[DFT (r2SCAN)] Zr₂CBi₂ (P6₃/mmc): mass density = 8.50 g/cm3, cohesive energy (E_coh) = 5.36 eV/atom, Fermi-level density of states = 0.334 per eV per atom
[G0W0@r²SCAN] AlGaLiSbO₆ (Pna2₁): bandgap calculated with G0W0 = 5.26 eV
[DFT (r2SCAN)] pyrope (Al₂Mg₃Si₃O₁₂): cell volume per atom = 9.3 Å³ per atom [experiment: volume 9.40 Å³/atom (298 K, diffraction)]
[DFT (r2SCAN)] Zr₂Li₂O₃ (R3̄m): calculated band gap Eg = 0.00 eV
[DFT (r2SCAN)] alumina (Al₂O₃) (P2₁/c), (011) face: surface energy σ = 1.55 J m⁻² [experiment: Al2O3 (phase not stated): mean surface energy 0.905 J/m² (face)]
[r²SCAN+rVV10] Ni₃CoLa₈ (Pm): incompressibility = 40 GPa
[hybrid DFT (HSE06)] GaBe₂CuTe₄ (I4̄): calculated Eg^dir = 1.87 eV, calculated Eg^SOC = 1.34 eV
[hybrid DFT (HSE06)] tungsten trioxide (WO₃) (Pnma): calculated Eg^dir = 3.70 eV, mass density = 6.62 g/cm3, energy above the lowest-energy combination of other phases = 81 meV per atom [experiment: WO3 (P21/c): smallest direct gap 3.5 eV (direct optical gap, photoelectrochemical), density 7.16 g/cm³ (specific gravity)]
[r²SCAN+rVV10] PtAg2 (Immm): modulus of rigidity (G) = 47 GPa, E-modulus = 128 GPa
[DFT (r2SCAN)] ZnAgNaGeO₄ (I4̄): magnetic moment = 0.00 μB per atom
[optB86b-vdW] WTaTe₂S₂ (R3̄m): formation energy per atom = -0.57 eV/atom
[DFT (r2SCAN)] VCr₂BO₆(101) surface (Pnma): surface energy σ = 1.72 J m⁻²